DFT results

crystal; symmetry; case; theory; remark; result; measured
hexagonal vanadium diboride; -; +4.5% shear deformation between [0001] and [112̄0]; PBEsol; -; "total EPC strength λ 0.316; conduction-electron mean free path at 300 K 9.482 nm"; -
niobium; -; under an applied pressure of 3 GPa; PBEsol; -; "total EPC strength λ 1.372; conduction-electron mean free path at 300 K 2.834 nm"; Nb (Im-3m) at ambient pressure: electron–phonon coupling constant = 0.93 (tunnelling, proximity junction data)
rock-salt SnAs; Fm-3m; -; PBEsol; doubtful; total EPC strength λ 0.463; electron–phonon coupling constant = 0.62 (by McMillan's formula, from transport and heat capacity measurements)
titanium nitride; -; +1% isotropic strain within the (110) plane; r2SCAN; -; "total EPC strength λ 0.797; conduction-electron mean free path at 300 K 3.457 nm"; -